{"compound": "CuGaHfPd", "space_group": "F4̄3m, cubic", "method": "DFT-r2SCAN", "mean atomic volume [Å3/atom]": 15.4}
{"compound": "CaS₅Sr₄", "space_group": "I4/mmm, tetragonal", "method": "DFT-HSE06", "mean atomic volume [Å3/atom]": 26.7}
{"compound": "Ba2AlGa3O8", "space_group": "P3", "method": "DFT-HSE06", "mean atomic volume [Å3/atom]": 15.7}
{"compound": "O₄Sr₂Tc", "space_group": "I4/mmm, tetragonal", "method": "SevenNet-l3i5 (machine-learned potential)", "mean atomic volume [Å3/atom]": 14.1}
{"compound": "HfS₈SnV₂", "space_group": "Pm, monoclinic", "method": "r2SCAN+D3(BJ)", "mean atomic volume [Å3/atom]": 20.1}
{"compound": "NaO", "space_group": "P-6m2", "method": "MACE-MPA-0+D3(BJ) (machine-learned potential)", "mean atomic volume [Å3/atom]": 13.2, "lab value": "NaO (P-62m): volume 12.40 Å³/atom (diffraction)"}
{"compound": "Al₆FeY₂", "space_group": "Fm3̄m, cubic", "method": "DFT-PBEsol", "mean atomic volume [Å3/atom]": 17.8}
{"compound": "zincblende cobalt mononitride", "method": "DFT-r2SCAN", "mean atomic volume [Å3/atom]": 9.4}
{"compound": "Al₂AsIn₄Sb₅", "space_group": "C2, monoclinic", "method": "DFT-r2SCAN", "mean atomic volume [Å3/atom]": 31.9}
{"compound": "Br₂Cl₄Fr₂Po", "space_group": "I4/mmm, tetragonal", "method": "DFT-HSE06", "mean atomic volume [Å3/atom]": 38.0}
{"compound": "Al₃InPt₄Ta₄", "space_group": "P4̄3m, cubic", "method": "DFT-HSE06", "mean atomic volume [Å3/atom]": 18.6}
{"compound": "Al₃Ir", "space_group": "Cmcm, orthorhombic", "method": "DFT-PBEsol", "mean atomic volume [Å3/atom]": 15.3}
{"compound": "W2Fe3Si", "space_group": "P63/mmc", "method": "DFT-r2SCAN", "remark": "doubtful", "mean atomic volume [Å3/atom]": 12.6}
{"compound": "Ba₂Ge₄PbRh₂Sn", "space_group": "Amm2, orthorhombic", "method": "BEEF-vdW", "mean atomic volume [Å3/atom]": 24.4}
{"compound": "Ag₇Cu₃", "space_group": "Amm2, orthorhombic", "method": "EAM (force field)", "mean atomic volume [Å3/atom]": 15.5}
{"compound": "B₂Nb₃", "space_group": "P4/mbm, tetragonal", "method": "PET-OMat-S (machine-learned potential)", "mean atomic volume [Å3/atom]": 12.9}